CsCl-type TmZn / r²SCAN0 / volume 22 Å³ per atom [observed: volume 21.70 Å³/atom (diffraction)]
cubic CdS (space group F-43m) / r²SCAN+D4 / lattice constant a 5.856 Å [observed: a = 5.82 Å (zincblende, synthetic)]
orthorhombic SiP / AM05 (remark: it relaxed far from the starting structure) / volume 34 Å³ per atom [observed: volume 20.64 Å³/atom (293 K, diffraction)]
antifluorite Rb2O / PBE / lattice constant a 6.872 Å [observed: a = 6.742 Å (cubic)]
rock-salt TiN (space group Fm-3m) / OFR2 / isotropic shear modulus 200 GPa / isotropic Young's modulus 491 GPa / isotropic Poisson's ratio 0.227 / elastic constant C11 631 GPa / elastic constant C12 134 GPa / elastic constant C13 134 GPa [observed: shear modulus 210 GPa (polycrystal, 298 K), Young's modulus 450 GPa (298 K), Poisson's ratio 0.222 (ceramic, hot isostatically pressed at 180 MPa, about 99.3% dense, vibrating discs), C11 625 GPa (cubic), C12 165 GPa (cubic)]
GdScS3 (space group Pnma) / rev-vdW-DF2 / formation energy -2.1 eV per atom
2H-WSe2 (space group P63/mmc) / B3LYP (remark: it relaxed far from the starting structure; the highest polar mode's) / TO phonon at Γ 302 cm⁻¹
Na (space group Im-3m) / rVV10 / lattice constant a 4.130 Å [observed: a = 4.289 Å (bcc)]
La4Cu6MnS10 (space group P-1) / vdW-DF3-opt2 / formation energy -1.3 eV per atom
scheelite ZrGeO4 / revTPSS / formation energy -2.6 eV per atom
CoB (space group Pnma) / MS2 (remark: in its own antiferromagnetic order) / net magnetic moment 0.0 μB per atom
TbMnO3 (space group Pnma) / PBEsol (remark: without LO-TO splitting) / highest zone-center phonon frequency 637 cm⁻¹ [observed: highest zone-centre phonon 612.2 cm⁻¹ (powder, polarized micro-Raman at room temperature)]
NaCaB5O6(OH)6·5H2O (space group P-1) / RPBE / isotropic shear modulus 12.0 GPa / isotropic Young's modulus 29.4 GPa / isotropic Poisson's ratio 0.224 / elastic constant C11 41.9 GPa / elastic constant C12 5.4 GPa / elastic constant C13 3.3 GPa
K3B6O10Br (space group R3m) / PBE+D3 / formation energy -2.4 eV per atom
GdAg2 (space group I4/mmm) / HSE06+D3 / spin moment of Gd 7.12 μB
rock salt RbBr, cell and ions relaxed in r2SCAN+rVV10 / G0W0@r²SCAN, plus r²SCAN's shift by spin-orbit coupling / calculated least direct gap 7.25 eV [observed: band gap 7.2 eV (NaCl structure)]
CsMnBr3 (space group P63/mmc) / vdW-DF2 / bulk modulus 16 GPa
cubic Hf3N4 / vdW-DF2 / formation energy -1.5 eV per atom
CuV2S4 (space group Fd-3m) / rev-vdW-DF2 / spin moment of Cu 0.00 μB / spin moment of V 1.08 μB
Sr2(VO)3(SeO3)5 (space group Pnma) / HSEsol / formation energy -1.8 eV per atom
Zn3In2S6 (space group P3m1) / optB88-vdW / lattice constant a 3.898 Å / lattice constant c 18.413 Å [observed: a = 3.87, c = 18.9 Å (diffraction)]
BaSrTi2O6 (space group Fm-3m) / SCAN / lattice constant a 7.891 Å
pyrite FeS2 (space group Pa-3) / optB86b-vdW / longitudinal speed of sound 8.32 km/s / transverse speed of sound 5.26 km/s / Debye temperature 728 K [observed: longitudinal speed of sound 8.1 km/s (pyrite, isotropic polycrystalline average), transverse speed of sound 5.18 km/s (pyrite), Debye temperature 645 K (from Debye-type fit to thermal expansion)]
half-Heusler HfNiSn (space group F-43m) / r²SCAN+D4 / lattice constant a 6.064 Å [observed: a = 6.08 Å (half-Heusler, synchrotron powder XRD)]